InGaS2 in R3m was studied in HSE06@PBE, where its calculated min. direct gap equals 1.632 eV. Within DFT-PBEsol, ordered Sn<sub>0.1</sub>Si<sub>0.4</sub>Ge<sub>0.5</sub> in I-4, #82 (+1% axial strain along [001] at fixed cross-section) is found to have a calculated min. direct gap of 0.977 eV. Within HSE06@PBE, ordered Na<sub>0.5</sub>Li<sub>0.5</sub>NbO<sub>3</sub> in R3, #146 (at 12 GPa) is found to have a calculated min. direct gap of 5.334 eV. K<sub>2</sub>AuAs in Cmcm, #63 (-2% equibiaxial strain in (001)) was studied in GLLB-SC, where its calculated min. direct gap equals 2.290 eV. Sn<sub>3</sub>PtS<sub>8</sub> in P-3m1, #164 was studied in HSEsol, where its calculated min. direct gap equals 2.014 eV. Within GW (G0W0 from PBE), ordered GaTe<sub>0.25</sub>Se<sub>0.5</sub>S<sub>0.25</sub> in P3m1, #156 is found to have a calculated min. direct gap of 1.389 eV. Within DFT-PBE, rutile SnO<sub>2</sub> (-1.2% equibiaxial strain in (110)) is found to have a calculated min. direct gap of 0.862 eV. In experiments on SnO2 (P42/mnm), the band gap is 3.6 eV (n-type). Within rev-vdW-DF2, alpha-GeSe is found to have a calculated min. direct gap of 0.888 eV. In experiments on it, the smallest direct gap is 1.15 eV (single crystal, room-temperature absorption). Within rev-vdW-DF2, Ge2SSe in Pmc21 (+3% biaxial strain in the (001) plane) is found to have a calculated min. direct gap of 1.187 eV. As measured, unstrained Ge2SSe (alloy, Pnma) has a smallest direct gap of 1.38 eV (polarised absorption and photoreflectance). PbSb<sub>2</sub>O<sub>6</sub> in P-31m, #162 (at 1.5 GPa) was studied in HSE06@PBE, where its calculated min. direct gap equals 3.502 eV. CsLiTa2O6 in Fm-3m (at 2.5 GPa) was studied in DFT (r2SCAN), where its calculated min. direct gap equals 2.592 eV. A sheet of Sn3ZnO4 (+4.5% biaxial strain in its plane) was studied in HSE06@PBE, where its calculated min. direct gap equals 3.509 eV. Within hybrid DFT (HSE06), ScSbSe<sub>2</sub>Te in P2/m, #10 is found to have a calculated min. direct gap of 1.486 eV. K<sub>5</sub>AgSe<sub>3</sub> in P-62m, #189 was studied in DFT-PBEsol, where its calculated min. direct gap equals 1.103 eV. Cd<sub>2</sub>PI in P3m1, #156 was studied in hybrid DFT (HSE06), where its calculated min. direct gap equals 0.775 eV. cinnabar-type HgTe (+2% (0001) biaxial strain, out-of-plane dimension fixed) was studied in DFT-PBE, where its calculated min. direct gap equals 0.909 eV. In the lab, unstrained HgTe (zincblende, F-43m) shows a band gap of 0.0 eV (298 K, zero-gap, direct). Within HSE06@PBE, NaAgAl<sub>2</sub>S<sub>4</sub> in C2/m, #12 (at 1 GPa) is found to have a calculated min. direct gap of 3.366 eV. Within HSEsol, SnZnO<sub>2</sub> in P3m1, #156 is found to have a calculated min. direct gap of 1.562 eV. Within HSE06@PBE, NaSb2NbO6 in P4mm (at 2 GPa) is found to have a calculated min. direct gap of 2.279 eV. Within GLLB-SC, HfSSe in P3m1, #156 is found to have a calculated min. direct gap of 2.377 eV. alpha-GaPO<sub>4</sub> in P3<sub>1</sub>21, #152 (+2.4% (0001) biaxial strain, out-of-plane dimension fixed) was studied in DFT-PBE, where its calculated min. direct gap equals 4.401 eV. In the lab, unstrained GaPO4 (P3121) shows a band gap of 7.1 eV. Within PBEsol0, ordered Ge<sub>0.5</sub>Si<sub>0.5</sub>O<sub>2</sub> in Pmn2<sub>1</sub>, #31 is found to have a calculated min. direct gap of 5.969 eV. Within HSE06@PBE, Al<sub>2</sub>BAs<sub>3</sub> in P3m1, #156 is found to have a calculated min. direct gap of 1.109 eV. Within PW91, a 2D sheet of KBiCl<sub>4</sub> is found to have a calculated min. direct gap of 2.834 eV. RbCuTe in P4/nmm, #129 (+0.5% equibiaxial strain in (001)) was studied in hybrid DFT (HSE06), where its calculated min. direct gap equals 1.202 eV. A 2D sheet of MgAl<sub>2</sub>H<sub>8</sub> was studied in HSEsol, where its calculated min. direct gap equals 5.919 eV. Within hybrid DFT (HSE06), KTaO2S in P4/mmm is found to have a calculated min. direct gap of 1.369 eV. epsilon-FeSi in P2<sub>1</sub>3, #198 was studied in DFT (r2SCAN), where its calculated min. direct gap equals 0.332 eV. In experiments on FeSi (P213), the smallest direct gap is 0.08 eV (single crystal, 4.2 K, infrared reflectivity and THz spectroscopy). Within hybrid DFT (HSE06), LaAlO<sub>3</sub> in P-3m1, #164 is found to have a calculated min. direct gap of 4.158 eV. Measurements on LaAlO3 (perovskite, R-3c) find a band gap of 5.6 eV. Within HSE06@PBE, gamma-TeO<sub>2</sub> (+0.75% equibiaxial strain in (001)) is found to have a calculated min. direct gap of 4.365 eV. Experimentally, unstrained TeO2 (alpha-TeO2 (paratellurite), P41212) has a smallest direct gap of 3.79 eV (powder, diffuse reflectance spectroscopy). PbMg3S4 in R3m was studied in rev-vdW-DF2, where its calculated min. direct gap equals 1.692 eV. Within GFN1-xTB (tight binding), AlB3N3P in Cm is found to have a calculated min. direct gap of 0.748 eV.